Formula; Symmetry; Case; observed; Method; Remark; Result
IrPt3; P4/mmm; -; -; PBEsol; -; bulk resistivity × MFP, c direction 5.255 10⁻¹⁶ Ω m²
Ti2NbMoN2; Imm2; -; -; HISS; -; calculated band gap 0.00 eV
InAl3Sb2P2; P3m1; +0.5% uniaxial strain along [1-100]; -; HSE06; -; "length of lattice vector a 4.193 Å; c 13.75 Å; ρ 3.989 g cm⁻³; mean nearest-neighbour (NN) spacing 2.476 Å; minimum first-shell distance around Al 2.372 Å; longest Al–neighbour distance in the first coordination sphere 2.666 Å"
Ru4NiPdAl4; Amm2; -; -; r2SCAN; -; volume per atom 13.3 Å^3/atom
La2OSeF2; R-3m; -; -; evGW@r2SCAN; -; calculated band gap 5.37 eV
Rb2TeO2F4; C2/m; -; -; SevenNet-0 (machine-learned potential); -; bulk modulus B0 15 GPa
Cd8S2Te3Se3; P1; -; -; r2SCAN+SOC; doubtful: it includes the strain energy of another functional's geometry; E_f -0.69 eV atom⁻¹
BaBO3; P1; at 4.5 GPa; -; PBEsol; -; volume per atom 13.7 Å^3/atom
HfZr2Se6; P-31m; -; -; DD-r2SCANH+SOC; -; calculated band gap 0.97 eV
Ba4SeS5; Cm; -; -; AM05; -; calculated band gap 1.79 eV
YZrCu2Sn2; P-6m2; -; -; PBEsol; -; lowest zone-center optical phonon frequency (negative if imaginary) 95.76 cm-1
MgZn4SSe4; I-4m2; +2% uniaxial strain along [001]; -; r2SCAN+D4; -; "energy relative to the unstrained structure 1.390 meV atom⁻¹; applied uniaxial stress (σ > 0 for tension) 1.016 GPa"
YAu2In; Fm-3m; on the lattice of ZrAu2In; -; HSE06; -; DOS near EF (about ±0.2 eV) 0.318 states/eV per atom
B2 PdCu; -; -; -; r2SCAN; -; "DOS near EF (about ±0.4 eV) 1.086 states/eV per atom; shear modulus (VRH average) 52.36 GPa; polycrystalline Young's modulus (Hill) 142.8 GPa; stiffness matrix element C11 200.7 GPa; stiffness matrix element C12 161.4 GPa; stiffness matrix element C44 98.45 GPa"
CaTiN2; I-42d; -; -; DD-RSH-CAM; -; calculated band gap 4.26 eV
chalcopyrite ZnGeAs2; I-42d; -; highest zone-centre phonon = 276 cm⁻¹ (room-temperature micro-Raman); WC; without LO-TO splitting; highest phonon wavenumber at q = 0 (without LO–TO splitting) 272 cm-1
Li2PbF6; P-31m; -; -; PBEsol; -; "stiffness matrix element C33 99.21 GPa; stiffness matrix element C44 43.82 GPa; ν (Hill average) 0.258; longitudinal acoustic velocity (polycrystalline average) 4.303 km s⁻¹; isotropic aggregate VS 2.457 km s⁻¹; ΘD (elastic) 361.2 K"
MgAu2S4; I41/a; -; -; PBEsol; doubtful; low-frequency dielectric constant 23.6
InAl2NAs2; Cm; at 4 GPa; -; LDA; -; volume per atom 18.0 Å^3/atom
K3RbPd2H4; Amm2; -; -; PBEsol; doubtful; low-frequency dielectric constant 10.3
Sc2C; P-3m1; -; -; WC; without LO-TO splitting; highest phonon wavenumber at q = 0 (without LO–TO splitting) 476 cm-1
SrLaYAg; P4mm; -; -; HSE06; -; "DOS near EF (about ±0.2 eV) 0.954 states/eV per atom; average band velocity magnitude at EF 2.803 10⁵ m/s"
IrRhCdGa; F-43m; -; -; HSE06; -; volume per atom 14.9 Å^3/atom
La2YAlO6; R-3; -; -; PBEsol; -; bulk modulus B0 154 GPa